First-principles data

## chalcopyrite CdSnAs2 (I-42d)
DFT-HSE06 results
theoretical band gap E<sub>g</sub>: 0.28 eV
experimental value: band gap = 0.26 eV

## LiCu3S2 (R3m)
DFT-HSE06 results
theoretical band gap E<sub>g</sub>: 0.95 eV

## triclinic Be<sub>18</sub>NbWO<sub>22</sub>F<sub>3</sub> (#1)
DFT-HSE06 results
theoretical band gap E<sub>g</sub>: 0.00 eV

## K2AuP (Cmcm)
DD-r2SCANH with spin-orbit coupling results
theoretical band gap E<sub>g</sub>: 1.76 eV

## orthorhombic Lu<sub>2</sub>UO<sub>6</sub> (#71)
DFT-HSE06 results
theoretical band gap E<sub>g</sub>: 2.82 eV

## trigonal LuMgCuAs<sub>2</sub> (#156)
DFT-HSE06 results
theoretical band gap E<sub>g</sub>: 0.94 eV

## tetragonal LiGaO<sub>2</sub> (#122)
DFT-HSE06 results
theoretical band gap E<sub>g</sub>: 5.08 eV
experimental value: LiGaO2 (Pna21): band gap = 5.2 eV

## pyrite-type SiP<sub>2</sub> (#205)
DFT-HSE06 results
theoretical band gap E<sub>g</sub>: 0.00 eV
experimental value: SiP2 (phase not stated): band gap = 2.0 eV

## monoclinic Ta<sub>2</sub>MoH<sub>2</sub> (#5)
DFT-PBEsol results
theoretical band gap E<sub>g</sub>: 0.00 eV

## trigonal BaPb<sub>2</sub>P<sub>2</sub> (#164)
DFT-HSE06 results
theoretical band gap E<sub>g</sub>: 0.55 eV

## orthorhombic YbPtGa<sub>2</sub> (#63)
DFT-r2SCAN results
theoretical band gap E<sub>g</sub>: 0.00 eV

## orthorhombic Ga<sub>2</sub>AsSeBr (#31)
rev-vdW-DF2 results
theoretical band gap E<sub>g</sub>: 1.15 eV

## tetragonal CdInAlTe<sub>4</sub> (#82)
DD-RSH-CAM with spin-orbit coupling results
theoretical band gap E<sub>g</sub>: 2.09 eV

## trigonal Al<sub>5</sub>Sb<sub>3</sub>Te<sub>2</sub> (#156)
r2SCAN+rVV10 results
theoretical band gap E<sub>g</sub>: 0.41 eV

## monoclinic Mg<sub>3</sub>In<sub>2</sub>O<sub>6</sub> (#12)
DFT-HSE06 results
theoretical band gap E<sub>g</sub>: 4.15 eV

## SrMg2Au4 (I4/mmm)
DFT-r2SCAN results
theoretical band gap E<sub>g</sub>: 0.00 eV